Cu1 Rb1 Sb2 Te4 (space group No. 63)
functional: a learned potential, which relaxed it where DFT didn't
average atomic volume at the MLIP-relaxed geometry: 31.63 Å3/atom
formation energy after relaxation with a machine-learned potential only: -0.318 eV per atom
ML-predicted energy above hull at the ML-relaxed geometry: 38 meV per atom

Cd4 La3 Mg4 (space group No. 166)
functional: r²SCAN
theoretical density: 5.44 g/cc
cohesive energy (E_coh): 2.37 eV per atom
density of states at the Fermi level: 0.518 per eV per atom

Bi2 Li8 O10 Pd1 (space group No. 12)
functional: the RPA on the volume (on PBEsol's orbitals)
V0 (RPA): 10.35 Å3/atom
experiment: volume 10.37 Å³/atom (diffraction)

ordered Na₂ZnSn₀.₅Ge₀.₅ (space group No. 59)
functional: r2SCAN+rVV10
theoretical density: 3.55 g/cc
signed distance to the hull of all other phases (positive above): 19 meV per atom
cohesive energy (E_coh): 2.11 eV per atom
density of states at the Fermi level: 0.09 per eV per atom

Ni3 Pb2 S2 (space group No. 199)
functional: GGA-PBE
theoretical density: 8.16 g/cc
signed distance to the hull of all other phases (positive above): -18 meV per atom
cohesive energy (E_coh): 4.09 eV per atom
density of states at the Fermi level: 0.52 per eV per atom
experiment: Ni3 Pb2 S2 (β, shandite, R-3m): density 8.867 g/cm³ (X-ray)

tetragonal CsPb2Br5 (space group I4/mcm)
functional: r2SCANh
ΔHf: -1.37 eV per atom

ordered Mg₀.₇₅Cd₀.₂₅S (space group No. 221)
functional: HSEsol
magnetic moment: 0.00 Bohr magnetons per atom

α-lead chloride
functional: GGA-PBE
theoretical density: 5.46 g/cc
cohesive energy (E_coh): 3.13 eV per atom
experiment: density 5.8 g/cm³ (cotunnite, specific gravity), cohesive energy 2.7 eV per atom

niobium tetrabromide (space group No. 9)
functional: r2SCAN+D4
magnetic moment: 0.00 Bohr magnetons per atom

Ba1 Ca2 P2 (space group No. 164)
functional: diffusion Monte Carlo on cohesion (with LDA's fixed nodes)
DMC atomization energy per atom: 3.84 eV per atom

Co2 In1 Ti1 (space group No. 225)
functional: r²SCAN
magnetic moment: 0.00 Bohr magnetons per atom

Au1 Cu1 I2 (space group No. 67)
functional: r²SCAN
volume: 31.1 Å3/atom

Ca1 La2 O6 V1 (space group No. 14)
functional: r2SCAN+U
theoretical density: 5.78 g/cc
signed distance to the hull of all other phases (positive above): 29 meV per atom

Ba1 Cl6 Sr2 (space group No. 164)
functional: HSE
calculated min. direct gap: 6.76 eV

As1 La1 O1 Tc1 (space group No. 129)
functional: r²SCAN
magnetic moment: 0.22 Bohr magnetons per atom

double perovskite Sr₂InNbO₆ (space group No. 14)
functional: r2SCANh
volume: 13.3 Å3/atom
experiment: volume 13.36 Å³/atom (diffraction)

B1 Cl3 F4 S1 (space group No. 2)
functional: r2SCAN+D4
volume: 17.9 Å3/atom

K2 Mn3 P3 (space group No. 44)
functional: r²SCAN
volume: 22.3 Å3/atom

Ca4 Fe4 O11 (space group No. 6)
functional: r²SCAN
theoretical density: 4.30 g/cc
cohesive energy (E_coh): 5.39 eV per atom

InPS4 (space group I-4)
functional: r²SCAN
volume: 25.0 Å3/atom
experiment: volume 23.87 Å³/atom (diffraction)

S3 U2 Y2 (space group No. 166)
functional: HSE
theoretical density: 9.03 g/cc

As1 Au1 Cs1 Rh1 (space group No. 129)
functional: r²SCAN
volume: 26.5 Å3/atom

As2 K2 Pt1 (space group No. 62)
functional: r²SCAN
volume: 31.8 Å3/atom

CsIrO4 (space group C2/c)
functional: r²SCAN
magnetic moment: 0.00 Bohr magnetons per atom